First-principles data

We ran a hybrid's calculation of manganese's light (HSE06 ΔSCF on r2SCAN+U's structure, scaled to measurement) on CaBiMgO$_2$(AsO$_4$) (Pnma) and found that its Mn²⁺ photoluminescence (PL) energy is 1.6 eV.
When Li$_3$InV$_2$O$_8$ (P4$_3$32) is calculated with r2SCAN, the calculated density is 4.16 g/cm3, the E$_{hull}$ (compound itself excluded from the hull) is 24 meV/atom and the atomisation energy per atom is 5.21 eV atom⁻¹.
We ran r2SCAN on BiCu$_3$Se$_4$ (I$\bar{4}$2m) and found that its modulus of rigidity is 17 GPa and its modulus of elasticity is 47 GPa.
When MgMnO4 (P-1) is calculated with r2SCAN, the modulus of rigidity is 39 GPa and the modulus of elasticity is 96 GPa.
When Ti$_2$Pt$_3$AlGe$_3$ (P3m1) is calculated with r2SCAN, the calculated band gap is 0.00 eV.
When BaPbHfTiO6 (R3m) is calculated with r2SCAN, the net spin moment is 0.00 Bohr magnetons per atom.
We ran the study of a defect (r2SCAN+rVV10, against HSE06's band edges) on H in an interstitial position (Hᵢ) in orthorhombic Ba₃AlBi₃ (#64) and found that its defect formation energy for a midgap Fermi level, minimized over the allowed atomic chemical potentials is 0.96 eV.
When Na$_9$Al$_3$Sb$_2$As$_4$ (Ibam) is calculated with r2SCAN+rVV10, the modulus of rigidity is 13 GPa and the modulus of elasticity is 33 GPa.
We ran r2SCAN on the (010) LaGa$_6$ surface (Cmcm) and found that its workfunction is 3.75 eV.
When the (110) surface of BiAlO3 (Pmc21) is calculated with r2SCAN, the surface energy γ is 0.95 J/m2.
We ran HSE06 on CeTh$_3$O$_8$ (R$\bar{3}$m) and found that its calculated band gap is 3.51 eV.
When Zr$_3$AsS$_4$ (R$\bar{3}$m) is calculated with r2SCAN, the ΔH$_f$ is -1.65 eV atom⁻¹.
We ran r2SCAN on Hf$_3$TaSi$_4$As$_4$ (P4mm) and found that its V/N is 17.2 Å³/atom.
When Zr$_2$CuN (P6$_3$/mmc) is calculated with r2SCAN, the ΔH$_f$ is -0.90 eV atom⁻¹.
When Tl2AlCl9 (C2221) is calculated with r2SCAN, the calculated density is 3.30 g/cm3, the E$_{hull}$ (compound itself excluded from the hull) is 30 meV/atom and the atomisation energy per atom is 2.77 eV atom⁻¹.
We ran r2SCAN on IrPd$_{12}$Cu$_7$Au$_{12}$ (Pm$\bar{3}$m) and found that its V/N is 15.2 Å³/atom.
We ran r2SCAN+rVV10 on YAu$_3$Te$_3$ (R$\bar{3}$) and found that its ΔH$_f$ is -0.49 eV atom⁻¹.
We ran HSE06, of the electrons alone, at long wavelengths on MgZrO$_3$ (magnesium zirconate) (R3c) and found that its birefringence is 0.031 and its refractive index is 1.952.
When substitutional N on the O site (N$_{\mathrm{O}}$) in BeAl$_2$O$_4$ (beryllium aluminum oxide) (Fd$\bar{3}$m) is calculated with r2SCAN, against HSE06's band edges, the donor level below the CBM is 6.79 eV, the acceptor charge transition level referenced to the VBM is 2.93 eV and the N defect level depth (deepest level) is 2.93 eV.
We ran r2SCAN on the (110) Li$_7$AgCo$_8$C$_{32}$O$_{32}$ surface (Cm) (no spin) and found that its surface energy γ is 0.14 J/m2.
We ran r2SCAN on KCo$_2$P$_2$ (I4/mmm) and found that its V/N is 17.5 Å³/atom.
We ran r2SCAN on a neutral Ga vacancy in Hf6RhGa2 (P-62m) and found that its vacancy-induced change in total magnetic moment is 0.00 μ_B.
When Al6AsP5 (C2) is calculated with r2SCAN, the electronic dielectric permittivity ε$_{el}$ (r2SCAN meta-GGA) is 7.47.
When the (100) surface of LaNb7S16 (Pmma) is calculated with r2SCAN+rVV10, the workfunction is 6.13 eV.
We ran r2SCAN+U, with faces that a learned potential relaxed and DFT didn't on Mg$_5$Zn$_2$NiO$_8$ (P4/mmm) (face: (0 0 1)) and found that its energy of formation of a 5 nm nanocrystal based on surface slabs optimised with an ML potential instead of DFT is -2.375 eV atom⁻¹.
When AgCrSe2 (R3m) is calculated with HSE06, the calculated band gap is 0.92 eV. Experimentally, it has a band gap of 0.5 eV (ordered layered phase, single crystal, optical conductivity from reflectivity).
We ran r2SCAN on B2 HfCo (Pm-3m) and found that its modulus of rigidity is 85 GPa and its modulus of elasticity is 216 GPa.
When the (001) InTh$_5$Te$_4$ surface (Pmma) is calculated with r2SCAN+rVV10, the surface energy γ is 0.90 J/m2.
When MnB$_4$ (manganese tetraboride) (Pnnm) is calculated with r2SCAN, the calculated density is 4.52 g/cm3, the E$_{hull}$ (compound itself excluded from the hull) is -31 meV/atom, the atomisation energy per atom is 5.81 eV atom⁻¹ and the D(E$_F$) is 0.05 per eV per atom. Measurements on MnB4 (monoclinic) find a density of 4.45 g/cm³ (theoretical density from lattice).
We ran PBEsol on rock salt germanium monoselenide (Fm$\bar{3}$m) and found that its bulk modulus is 66 GPa. Experimentally, GeSe (Pnma) has a bulk modulus of 37.9 GPa.
We ran band alignment in G0W0 (on r2SCAN's bands) on the (10$\bar{1}$4) BaCaTe$_2$ surface (R$\bar{3}$m) and found that its G0W0 ionization potential is 5.57 eV and its EA (G0W0, most stable surface) is 2.64 eV.
We ran r2SCAN on Pd3TeO6 (Ia-3) and found that its calculated density is 7.28 g/cm3, its E$_{hull}$ (compound itself excluded from the hull) is 179 meV/atom and its atomisation energy per atom is 3.71 eV atom⁻¹.